Calculated properties

Calculations on Ca2As2O7 in P21 with r²SCAN yield a V/N of 14.3 A^3/atom.
With r²SCAN, we obtain for Cu₃NaS₂ in I4̄2d, no. 122 a V/N of 17.1 A^3/atom.
With r²SCAN, we obtain for Co₃Ni₂Pt₄ in C2/m, no. 12 a V/N of 13.1 A^3/atom.
Calculations on BeGe₂N₄Zn in I4̄, no. 82 with B3LYP yield a V/N of 10.5 A^3/atom.
Calculations on In2Ta4N3 in P-6m2 with HSEsol yield a V/N of 13.7 A^3/atom.
With r²SCAN+rVV10, we obtain for AgAuIn₂S₄ in I4̄2m, no. 121 a V/N of 24.0 A^3/atom.
Calculations on Ti6Fe5In2 in R-3m with r²SCAN yield a V/N of 15.3 A^3/atom.
With r²SCAN, we obtain for Co₂Ga₂Sc₃Zr in Pn3̄m, no. 224 a V/N of 17.5 A^3/atom.
Calculations on Al₂Cu in Fddd, no. 70 with r²SCAN yield a V/N of 14.5 A^3/atom. As measured, Al2Cu (I4/mcm) has a volume of 14.96 Å³/atom (diffraction).
With r²SCAN, we obtain for AuHg₃Pd₄ in P4/mmm, no. 123 a V/N of 17.1 A^3/atom.
With r²SCAN0, we obtain for Al₁₅AsBeHf₇O₄₀ in P1, no. 1 a V/N of 10.9 A^3/atom.
Calculations on Fe₅Ge₇Na₄O₂₄ in P1, no. 1 with r²SCAN+U yield a V/N of 11.8 A^3/atom.
Calculations on AlAsNiO₅ in Pnma, no. 62 with r²SCAN+U yield a V/N of 10.8 A^3/atom.
Calculations on Fe₂Hg₃Mn₂Rh₅ in Cmme, no. 67 with r²SCAN yield a V/N of 16.1 A^3/atom.
Calculations on orthorhombic perovskite GaNdO₃ with r²SCAN yield a V/N of 11.6 A^3/atom. Measurements on it find a volume of 11.44 Å³/atom (diffraction).
Calculations on Bi₆La₂NiS₂SrY₅ in R3m, no. 160 with r²SCAN+rVV10 yield a V/N of 29.0 A^3/atom.